arsenopyrite-type AsFeTe; HSE06; theoretical band gap 0.00 eV
Gd3In5O12 (space group P31m); HSE06; theoretical band gap 2.80 eV
Fr3OI (space group Pm-3m); r2SCAN; theoretical band gap 0.29 eV
Al6O16TaV3 (space group P-1); HSE06; theoretical band gap 2.85 eV
CrP4Zn3 (space group Pc); r2SCAN+rVV10; theoretical band gap 0.26 eV
K6MgPbS12Sc4 (space group P2/m), start: r²SCAN; GW (G0W0 from r2SCAN); theoretical band gap 1.80 eV
Tm2S3 (space group Pnma); GW (G0W0 from r2SCAN) (remark: 4f levels left out); theoretical band gap 1.84 eV [measured: Tm2S3 (cubic): band gap = 2.43 eV]
SrCaS2 (space group Pmmn); HSE06; theoretical band gap 3.42 eV
AgS2Sb (space group Pnma); HSE06; theoretical band gap 1.51 eV [measured: AgS2Sb (phase not stated): band gap = 1.73 eV]
S4O4 (space group Immm); r2SCAN+rVV10; theoretical band gap 1.65 eV
BiGeSe4 (space group P21/c); r2SCAN+rVV10; theoretical band gap 1.29 eV
Zr2Cr4Si5 (space group Ibam); r2SCAN; theoretical band gap 0.00 eV
Ba4Be4Si19 (space group P4_2mc); r2SCAN; theoretical band gap 0.46 eV
Au3Ba4Ra2Sb3 (space group Amm2); r2SCAN+rVV10; theoretical band gap 0.00 eV
NiSi (space group Pmmn); r2SCAN; theoretical band gap 0.00 eV [measured: NiSi (Pnma): band gap = 0 eV (a metal, no gap)]
BaSr2Mn2Si4O14 (space group C2); r2SCAN+U; theoretical band gap 2.08 eV